DFT results

Q: What does r2SCAN give for Ti4Mn6NiSi (P-3m1)?
A: The formation energy is -0.27 eV per atom.

Q: What does rev-vdW-DF2 give for Bi2SnSe4 (R-3m)?
A: The formation energy is -0.41 eV per atom.

Q: What does r2SCAN+rVV10 give for Cs2P3 (R-3c)?
A: The formation energy is -0.60 eV per atom.

Task: estimate the r2SCAN+rVV10 result for KNi3Te3 (Immm).
Answer: formation energy -0.36 eV per atom

Task: estimate the HSE06 result for BaCd(SO4)2 (P-3).
Answer: volume 15.0 Å³ per atom

Task: estimate the PBE+U result for NiFeVO5 (C2/c).
Answer: lead of the best altermagnetic order over the best other 20.0 meV per magnetic atom, mean altermagnetic splitting 0.053 eV and largest altermagnetic splitting 0.29 eV

Q: What does PBE give for C15 HfV2?
A: The formation energy is 0.04 eV per atom.

Task: estimate the r2SCAN+U+rVV10 result for MgFe2TeCl4 (C2).
Answer: volume 22.4 Å³ per atom

Task: estimate the r2SCAN result for Cs2Hg3In (R-3m).
Answer: density 7.65 g/cm³, energy above competing phases 75 meV/atom, cohesive energy 1.08 eV/atom and states at Fermi level 0.59 per eV per atom

Task: estimate the HSE06 result for NdFeO3 (Pnma).
Answer: volume 11.8 Å³ per atom
Experiment gives NdFeO3 (Pnma) a volume of 11.82 Å³/atom (293 K, diffraction).

Q: What does r2SCAN+rVV10 give for AcPtSb (P6_3/mmc)?
A: The volume is 27.0 Å³ per atom.

Task: estimate the r2SCAN result for K5Ag3O4 (Fmm2).
Answer: volume 23.3 Å³ per atom

Q: What does r2SCAN give for VRu3C (Pm-3m)?
A: The bulk modulus is 277 GPa.

Task: estimate the r2SCAN result for CsAu (cesium auride) (P-62m).
Answer: volume 42.4 Å³ per atom
Experiment gives CsAu (Pm-3m) a volume of 38.60 Å³/atom (293 K, diffraction).

Q: What does r2SCAN+U give for Mn2O3 (manganese(III) oxide) (Pmmn)?
A: The formation energy is -1.94 eV per atom.
As measured, Mn2O3 (phase not stated) has a formation enthalpy of -959 kJ/mol (298 K).

Q: What does r2SCAN give for SrPt2 (P6_3/mmc)?
A: The calculated band gap is 0.00 eV.
Experiment gives SrPt2 (C15, Fd-3m) a band gap of 0 eV (a metal, no gap).

Task: estimate the r2SCAN+U result for Fe5Pd2O12 (P-1).
Answer: largest atomic moment 3.91 μB, magnetisation 0.34 T and lead of parallel spins over the best other order -97 meV per magnetic atom

Q: What does rev-vdW-DF2 give for NaGe2Cl5 (C2)?
A: The formation energy is -1.20 eV per atom.

Q: What does r2SCAN+U give for BeCo(SeO3)2 (C2)?
A: The calculated band gap is 3.27 eV.

Q: What does PBE give for B3O3N (R3m)?
A: The formation energy is -1.70 eV per atom.

Q: What does HSE06 give for BaBi2Te4 (I-42d)?
A: The calculated band gap is 0.62 eV.

Task: estimate the r2SCAN+rVV10 result for Na2BiSb (P4/mmm).
Answer: shear modulus 17 GPa and Young's modulus 45 GPa

Task: estimate the r2SCAN result for CaNi2Si3 (P4mm).
Answer: net magnetic moment 0.00 μB per atom

Task: estimate the r2SCAN result for K2NaYF6 (P2_1/c).
Answer: density 3.09 g/cm³, energy above competing phases 26 meV/atom and cohesive energy 4.80 eV/atom

Q: What does HSE06 give for LiLuF4 (I41/a)?
A: The calculated band gap is 10.16 eV.
In the lab, it shows a band gap of 10.4 eV (scheelite, single crystal).

Q: What does r2SCAN give for KBaAs (P6_3/mmc)?
A: The density is 4.16 g/cm³, the energy above competing phases is -43 meV/atom and the cohesive energy is 2.91 eV/atom.

Task: estimate the r2SCAN result for Pa2Ru2Sn (Cmmm).
Answer: density 11.97 g/cm³, energy above competing phases -32 meV/atom, cohesive energy 6.35 eV/atom and states at Fermi level 0.76 per eV per atom

Q: What does r2SCAN+rVV10 give for C12N2Br2F8 (C2/c)?
A: The density is 2.48 g/cm³, the energy above competing phases is 378 meV/atom and the cohesive energy is 5.15 eV/atom.

Q: What does r2SCAN give for Hf4Nb2N5 (R-3m)?
A: The bulk modulus is 264 GPa.

Task: estimate the PBE result for rhombohedral BiAlO3.
Answer: calculated least direct gap 3.05 eV

Q: What does HSE06 give for BaIn2GeS6 (P1)?
A: The calculated least direct gap is 3.18 eV.

Task: estimate the PBE result for GdMoB3 (P2_1/m).
Answer: density 8.12 g/cm³, energy above competing phases -26 meV/atom, cohesive energy 6.33 eV/atom and states at Fermi level 0.30 per eV per atom